{"compound": "InGaSSe", "space_group": "R3m", "system": "-1% biaxial strain in the (0001) plane", "method": "rev-vdW-DF2", "volume per atom [Å³/atom]": 25.2}
{"compound": "CsRbCaClI3", "space_group": "Imm2", "method": "MACE-MPA-0 (machine-learned potential)", "volume per atom [Å³/atom]": 46.5}
{"compound": "GeSc2S4", "space_group": "R3m, #160", "method": "optB88-vdW", "volume per atom [Å³/atom]": 21.9}
{"compound": "SrCaAuSb", "space_group": "F-43m, #216", "method": "DFT-PBEsol", "volume per atom [Å³/atom]": 27.4}
{"compound": "Mn3Si", "space_group": "Fm-3m", "method": "DFT-PBEsol", "remark": "doubtful", "volume per atom [Å³/atom]": 10.8, "expt.": "volume = 11.71 Å³/atom (diffraction)"}
{"compound": "InYO2", "space_group": "R-3m, #166", "method": "DFT-PBEsol", "volume per atom [Å³/atom]": 16.5}
{"compound": "CdPbF6", "space_group": "R-3, #148", "method": "SevenNet-0 (machine-learned potential)", "remark": "doubtful: it relaxed to a cell whose proportions differ from the given one's by over 8%", "volume per atom [Å³/atom]": 17.7}
{"compound": "SrMo2Si2C", "space_group": "P4/mmm, #123", "method": "BLYP", "volume per atom [Å³/atom]": 17.5}